DFT results

When La3FeAl2O9 (Cmmm) is calculated with DFT (LDA), the density of states N(E) averaged over approximately EF ± 0.4 eV is 0.213 states/eV per atom and the spin polarisation in the vicinity of the Fermi level is -76.45 %.

We ran DFT (PBE) on perovskite CoKF₃ (Pm3̄m) (remark: doubtful) and found that its density of states N(E) averaged over approximately EF ± 0.4 eV is 0.770 states/eV per atom and its largest on-site spin moment is 2.484 Bohr magnetons. Experimentally, it has an ordered moment of 3.33 μB (powder, for Co, neutron diffraction).

When VO2 (I4/m) (spins ferromagnetic) is calculated with DFT (PBE) (remark: doubtful: the average over energy may be far from the value at the Fermi level itself, and can even change the other way), the density of states N(E) averaged over approximately EF ± 0.4 eV is 0.488 states/eV per atom and the spin polarisation in the vicinity of the Fermi level is 93.16 %.

We ran WC on IrRu₃O₈ (Cmmm) (biaxially strained by +2% in the (010) plane) and found that its density of states N(E) averaged over approximately EF ± 0.4 eV is 0.568 states/eV per atom.